* wurtzite indium phosphide, (101̄0) slab, d_slab = 10.7 Å: RPBE+D3 calculated band gap 1.23 eV; vs experiment: InP (P63mc): band gap 1.42 eV (nanostructure, 300 K, photoluminescence)
* SnSi₄C₃Ge₂ [No. 160], (112̄0) slab, d_slab = 7.0 Å: PBE mean distance to the nearest neighbour 2.052 Å, distance between the film's outermost nuclei 7.030 Å, shortest distance between two atoms 1.807 Å
* Sn3Si3N8 [P-6], C substituting for N (next to 3 Si), 1 in 16: mBJ net spin moment of the cell 1 μB, largest spin moment on one atom 0.424 μB
* alpha-Na₂MgPb, (101̄0) slab, d_slab = 8.9 Å: TPSS work function 3.03 eV
* Sb₂S₃ (antimony trisulfide), isolated sheet: HSE06@PBE calculated band gap 1.72 eV
* ordered Hf₀.₃₇₅Zr₀.₁₂₅Ti₀.₅Si [No. 6], neutral vacancy on the silicon sublattice (site 6 of 8), 32-atom supercell: PBEsol mean outward shift of the defect site's first shell of neighbours -0.036 Å, largest shift of a host atom 0.086 Å
* LiAgCl₂ [No. 123]: RPBE calculated smallest direct gap 3.901 eV
* TaN (tantalum nitride) [No. 194]: PBE density of states within about 0.4 eV of the Fermi level 0.244 states/eV per atom
* γ-sodium ferrite, nickel incorporated on the iron sublattice, 1 in every 8 substituted: r2SCAN lattice constant a 5.518 Å, lattice constant c 7.162 Å, mean distance from the doped site to its 4 nearest neighbours 1.844 Å, change in volume per atom -0.625 %
* AlIn₂Ga₉Se₃S₉ [No. 157]: LDA (remark: doubtful: it includes the strain energy of another functional's geometry) energy of mixing from InGa3SeS3 and AlGa3SeS3 in the P3m1 structure -7.382 meV/atom
* YScAl₄N₆ [No. 8], carbon incorporated on the nitrogen sublattice (next to 3 Al and 1 Sc), 1 in every 18 substituted: r2SCAN substitution energy 4.49 eV
* ordered NaCl₀.₈Br₀.₂ [No. 12], lithium incorporated on the sodium sublattice (site 3 of 3), 1 in every 15 substituted: r2SCAN lattice constant a 6.899 Å, lattice constant b 3.983 Å, lattice constant c 16.42 Å, mean distance from the doped site to its 6 nearest neighbours 2.748 Å, change in volume per atom -1.464 %
* B1 lithium chloride, (0 0 1) slab, d_slab = 7.7 Å: PBE ionization energy 7.04 eV
* WSiC₂ [No. 186], (112̄0) slab, d_slab = 4.7 Å: PBEsol density of states within about 0.2 eV of the Fermi level 0.330 states/eV per atom
* ZrN [P63/mmc], neutral Zr vacancy, 36-atom cell, N-rich: LDA formation energy 0.66 eV
* rock salt strontium sulfide, (0 0 1) slab, d_slab = 11.8 Å: LDA ionization energy 4.74 eV
* Ta₂NbN₃ [No. 174], neutral vacancy on the tantalum sublattice (6-fold site), 36-atom supercell: PBE mean outward shift of the defect site's first shell of neighbours 0.076 Å, largest shift of a host atom 0.110 Å
* cubic rhenium trioxide, chlorine incorporated on the oxygen sublattice, 1 in every 24 substituted: PBEsol (remark: doubtful) substitution energy 2.70 eV
* ordered Sn₀.₇₅Si₀.₂₅ [No. 42]: GFN1-xTB (tight binding) volume 32.1 Å³/atom
* ordered Hf₀.₅Ti₀.₅Si₂ [No. 22], tungsten incorporated on the hafnium sublattice, 1 in every 6 substituted: PBEsol density of states within about 0.4 eV of the Fermi level 0.318 states/eV per atom
* Nb₂W₃Mo₂ [No. 12], (1 0 0) slab, d_slab = 9.9 Å: LDA work function 4.13 eV
* hexagonal diiron phosphide: r2SCAN density of states within about 0.4 eV of the Fermi level 0.611 states/eV per atom, spin polarisation near the Fermi level -58.14 %, largest spin moment on one atom 2.501 μB; vs experiment: ordered moment 2.2 μB (for Fe, the largest, at the site with five P neighbours, by neutron diffraction)
* B1 potassium fluoride, (0 0 1) slab, d_slab = 10.8 Å: PBEsol (remark: doubtful: it includes the strain energy of another functional's geometry) surface energy 0.21 J/m2
* ordered CuIn₀.₅Al₀.₅O₂ [No. 12]: SevenNet-l3i5 (machine-learned potential) volume 12.2 Å³/atom
* ScHf₄N₅ [No. 87]: WC density of states within about 0.2 eV of the Fermi level 0.262 states/eV per atom
* rock-salt PbSe [Fm-3m], Bi substituting for Se, 1 in 16: MACE-MPA-0 (machine-learned potential) substitution energy 1.81 eV
* CrSBr (chromium sulfide bromide) [No. 59], neutral vacancy on the chromium sublattice, 36-atom supercell: r2SCAN+rVV10 net spin moment of the cell 30 μB, largest spin moment on one atom 2.773 μB
* fcc cobalt, (0 0 1) slab, d_slab = 8.7 Å: revPBE net magnetic moment 1.72 μB/atom
* Co₂Ni [No. 164], (0001) slab, d_slab = 12.0 Å: PBEsol net magnetic moment 1.33 μB/atom
* ordered Zr₀.₅Hf₀.₅N [No. 123], (1 1 0) slab, d_slab = 6.8 Å: LDA calculated band gap 0.00 eV
* Ga₃BP₄ [No. 160]: PBE elastic constant C13 39.99 GPa, elastic constant C33 206.0 GPa, elastic constant C44 53.53 GPa
* NaAlSi [No. 129], (1 0 0) slab, d_slab = 8.1 Å: RPBE+D3 ionization energy 3.23 eV